1. monoclinic Nb$_2$Ta$_8$Ti (#12): r2SCAN meta-GGA mean atomic volume 18.0 Å^3/atom
2. tetragonal ZnPdIrZr (#119): r2SCAN meta-GGA mean atomic volume 15.8 Å^3/atom
3. monoclinic TlCoS$_2$O$_8$ (#12): r2SCAN+U mean atomic volume 14.2 Å^3/atom
4. Ca7Ni4Sn13 (P4/m): r2SCAN meta-GGA mean atomic volume 24.0 Å^3/atom; vs observed: volume = 24.01 Å³/atom (diffraction)
5. tetragonal Rh$_5$MnMg$_4$ (#123): r2SCAN meta-GGA mean atomic volume 14.6 Å^3/atom
6. Ba2MnTiO6 (R-3m): r2SCAN+U mean atomic volume 13.0 Å^3/atom
7. BaCu9Sn4 (I4/mcm): r2SCAN meta-GGA mean atomic volume 16.8 Å^3/atom
8. tetragonal Co$_9$GdSi$_4$ (#140): r2SCAN meta-GGA mean atomic volume 12.1 Å^3/atom
9. monoclinic Al$_2$Au$_5$ (#15): r2SCAN meta-GGA mean atomic volume 17.2 Å^3/atom
10. AcCo2PaO6 (R-3): r2SCAN+U mean atomic volume 15.5 Å^3/atom
11. tetragonal CuIr$_4$Y$_5$ (#123): r2SCAN meta-GGA mean atomic volume 20.2 Å^3/atom
12. monoclinic Pu$_2$NaRbI$_8$ (#10): r2SCAN+U mean atomic volume 47.2 Å^3/atom